Calculated properties

| compound | space group | case | experimental value | functional | remark | result |
|---|---|---|---|---|---|---|
| FrZnBi | P-6m2 | (11-20) surface, 4.7 Å film | - | HSE06 | - | calculated smallest direct gap 1.384 eV |
| baddeleyite-type TaNO | - | - | smallest direct gap 2.67 eV (powder, optical) | r2SCAN | - | calculated smallest direct gap 2.548 eV |
| CaZnAsCl | R-3m | - | - | HSE06+D3 | - | calculated smallest direct gap 1.803 eV; harmonic mean of the directional hole effective masses 0.328 mₑ |
| SbSe2 | C2/m | two-dimensional crystal, 2 monolayers | - | HSE06+D3 | - | calculated smallest direct gap 1.968 eV |
| TiSn4S9Se | Cm | - | - | vdW-DF-cx | - | calculated smallest direct gap 0.548 eV |
| Ag2ZnIn2S5 | Cm | (010) face, 7.9 Å thick film | - | PBEsol | - | calculated smallest direct gap 1.067 eV |
| KZn4P3 | R-3m | (11-20) face, 10.0 Å thick film | - | HSE06 | - | calculated smallest direct gap 1.475 eV |
| MgPb3S2Se2 | R3m | - | - | HISS+SOC | - | calculated smallest direct gap 0.588 eV |
| LaTlSSe | R3m | (11-20) surface, 8.6 Å film | - | N12-SX | - | calculated smallest direct gap 2.929 eV |
| lead sesquioxide | Pnma | (001) face, 11.7 Å thick film | - | HSE06 | doubtful: the cells may differ in a second way, such as a distortion that only some of them made, so their differences needn't come from the stated change | calculated smallest direct gap 2.172 eV |
| ScSeS | C2/m | - | - | HSEsol | - | calculated smallest direct gap 1.749 eV |
| scandium iodide | R-3 | two-dimensional crystal, 2 monolayers | - | HSE06+D3 | - | calculated smallest direct gap 3.431 eV |
| Al2Te5 | C2/m | two-dimensional crystal, 2 monolayers | - | HSE06+D3 | - | calculated smallest direct gap 1.925 eV |
| ordered GeS0.5Te0.5 | Pmc21 | two-dimensional crystal, 4 monolayers | - | HSE06 | - | calculated smallest direct gap 0.794 eV |
| celestine (SrSO4) | Pnma | (001) surface, 10.3 Å film | - | r2SCAN | - | calculated smallest direct gap 6.108 eV |
| ordered MoSe1.5Te0.5 | P2/m | - | MoSe1.5Te0.5 (alloy, P63/mmc): optical gap 1.42 eV (1 layer, photoluminescence peak) | HSE12s | - | calculated smallest direct gap 1.408 eV |